Simulation summary

Ag2ZnSiTe4 (space group I-4, #82); r2SCAN+rVV10; atomic volume 29.4 Å³ per atom
ScZr3 (space group Pm-3m, #221); r2SCAN+rVV10; net magnetic moment μ 0.00 Bohr magnetons per atom
Tb2RuAl4Si2 (space group I4/mmm, #139); r²SCAN; G-modulus 65 GPa; elastic modulus (E) 160 GPa
SiSeS (space group P21/c, #14); r2SCAN+D4; mass density 3.05 g/cc; energy relative to competing phases 5 meV/atom; vs experimental value: SiSeS (phase not stated): density 2.63 g/cm³ (orthorhombic, shock-synthesised)
HoPdAs (space group Pnma, #62), (101) surface; r²SCAN; E_vac − E_F 3.12 eV
Ho3GaSe2 (space group Immm, #71), neutral missing selenium atom; r²SCAN (remark: 4f moments left out); net moment change per monovacancy (ΔM_vac) 0.00 μ_B
thallium bismuth selenide (space group R-3m, #166); r2SCANh; calculated smallest direct gap 0.83 eV; mass density 7.86 g/cc; energy relative to competing phases -48 meV/atom
Ca2MnWO6 (space group P21/c), neutral W vacancy, W-rich; r2SCAN+U; formation energy 7.03 eV
ZrMnPt6 (space group P4/mmm, #123); r²SCAN; atomic volume 15.6 Å³ per atom
Ce5Zr3O16 (space group C222), (110) surface; r2SCAN+rVV10; surface energy γ 1.51 J/m2
Zn2SeS (space group P-4m2, #115), pH: 7; a Pourbaix diagram (r2SCAN+rVV10, with tabulated energies of ions and oxides); aqueous decomposition free energy ΔG_pbx at 1.23 V and pH 7 3.21 eV atom⁻¹; mole fraction of constituent elements other than O and H leached or evolved as gas at 1.23 V, pH 7 100 %; volume ratio of oxygen-containing solid products to the parent phase at pH 7 and 1.23 V 0.0
YZn3P3 (space group P63/mmc, #194); r²SCAN; mass density 4.64 g/cc; energy relative to competing phases -17 meV/atom; crystal binding energy relative to isolated atoms 3.42 eV atom⁻¹
TaPd5 (space group Cmmm, #65), (010) surface, sites: 1; RPA, on RPBE's structures; E_ads(O) from the RPA 1.22 eV; CO adsorption energy (RPA) -0.71 eV; atomic oxygen adsorption energy minus CO adsorption energy within the random-phase approximation (RPA) 1.93 eV
LaRh2Al3 (space group P6/mmm, #191); r²SCAN; calculated E_gap 0.00 eV
Na2AuSb (space group Cmcm); r²SCAN; mass density 5.94 g/cc; energy relative to competing phases -51 meV/atom; crystal binding energy relative to isolated atoms 2.57 eV atom⁻¹
TbFe2Al (space group P-3m1, #164); r²SCAN; mass density 7.33 g/cc; energy relative to competing phases 65 meV/atom; electronic density of states at the Fermi level N(E_F) 0.60 per eV per atom